DFT results

PBE+U predicts that Ga$_{5}$Ni$_{2}$Gd$_{3}$Ge$_{4}$ [Immm, #71] has a maximum site-projected spin moment of 6.920 Bohr magnetons.
DFT (PBE) predicts that FeTa$_{3}$B$_{8}$ [P6/mmm, #191] has a maximum site-projected spin moment of 0.000 Bohr magnetons.
PBE+U predicts that FeV$_{9}$O$_{15}$F$_{5}$ [Amm2, #38] has a maximum site-projected spin moment of 4.310 Bohr magnetons.
rSCAN gives R-phase FeBiO$_{3}$ ([0001] axis strained uniaxially by +3%) (remark: not the ground state) a maximum site-projected spin moment of 4.117 Bohr magnetons, an energy difference ΔE with respect to the unstrained lattice of 4.052 meV/atom and a σ (uniaxial, tension positive) of 3.614 GPa. When unstrained FeBiO3 (R3c) is measured, the ordered moment is 3.8 μB (for Fe, approximate).
PBE+U gives Ni$_{2}$HgAs$_{2}$O$_{8}$ [Fddd, #70] a maximum site-projected spin moment of 1.790 Bohr magnetons.
LDA+U predicts that CrSBr [Pmmn, #59] (collinear AFM, moments changing sign from one (010) plane to the next) has a maximum site-projected spin moment of 2.844 Bohr magnetons. Measurements on CrSBr (orthorhombic FeOCl-type, Pmmn) find an ordered moment of 3.09 μB (for Cr, 1.8 K, neutron powder diffraction).
PBE+U gives Y2MnFeO6 [P21/c] a maximum site-projected spin moment of 4.240 Bohr magnetons.
DFT (PBE) predicts that Pb2TiRuO6 [Pmm2] (-1.6% biaxial strain in the (001) plane) has a maximum site-projected spin moment of 0.276 Bohr magnetons, an energy difference ΔE with respect to the unstrained lattice of 4.365 meV/atom and a direction-averaged in-plane stress σ$_{ip}$ (positive for tension) of -3.352 GPa.
WC gives VTiHf$_{2}$O$_{8}$ [P2, #3] a maximum site-projected spin moment of 0.758 Bohr magnetons.
DFT (LDA) predicts that V$_{3}$S$_{4}$Se$_{2}$ [P-3m1, #164] has a maximum site-projected spin moment of 0.005 Bohr magnetons.
DFT (r2SCAN) predicts that VTi$_{2}$Ca$_{3}$O$_{9}$ [Cmcm, #63] has a maximum site-projected spin moment of 0.940 Bohr magnetons.
DFT (r2SCAN) gives CrGa$_{2}$O$_{5}$ [Cmcm, #63] a maximum site-projected spin moment of 2.060 Bohr magnetons.
PBE+U predicts that Cr$_{2}$Ti$_{7}$Ag$_{2}$O$_{19}$ [C2/m, #12] has a maximum site-projected spin moment of 2.640 Bohr magnetons.
DFT (r2SCAN) gives Cr$_{3}$VNi$_{2}$O$_{8}$ [Cm, #8] a maximum site-projected spin moment of 2.840 Bohr magnetons.
DFT (PBEsol) predicts that a nanosheet of NiMnCl$_{4}$ (keeping the CdNiCl$_{4}$ lattice) has a maximum site-projected spin moment of 4.428 Bohr magnetons.
DFT (r2SCAN) gives Rh$_{2}$NiF$_{8}$ [P2$_{1}$/c, #14] a maximum site-projected spin moment of 1.750 Bohr magnetons.